compound	space group	method	atomic volume [Å^3/atom]	measured
Cr3Si-type V3Ge	-	revTPSS	13	volume 13.48 Å³/atom (diffraction)
hafnium indium carbide MAX phase	P63/mmc, No. 194	optB86b-vdW	17	-